Formula	Symmetry	Case	Theory	Remark	Volume per atom [Å^3/atom]	measured
platinum disulfide (PtS2)	#164	-	MACE-MPA-0+D3(BJ) (machine-learned potential)	doubtful: it relaxed to a cell whose proportions differ from the given one's by over 8%	18.3	volume 18.26 Å³/atom (diffraction)
CuVI2F	#10	-	LDA	-	22.1	-
Zn3V	#221	under biaxial strain of -3% in the (001) plane	SevenNet-0 (machine-learned potential)	-	13.8	unstrained Zn3V (Pm-3m): volume 14.24 Å³/atom (diffraction)
ordered Hf0.25Zr0.75O2	#115	under biaxial strain of +1.5% in the (001) plane	SevenNet-0 (machine-learned potential)	-	11.9	-
GaInO3	#155	under biaxial strain of -2.25% in the (0001) plane	PET-OMat-S (machine-learned potential)	-	11.4	unstrained GaInO3 (P63/mmc): volume 11.42 Å³/atom (diffraction)
Mg2BVO6	#146	-	PBEsol	-	9.5	-
Ta2BaLi2O7	#139	under uniaxial strain of +0.75% in the [110] direction	PET-OMat-S (machine-learned potential)	-	12.5	-
barium iodide (BaI2)	#189	-	PET-MAD-S 1.6+D3(BJ) (machine-learned potential)	-	41.3	BaI2 (Pnma): volume 42.18 Å³/atom (diffraction)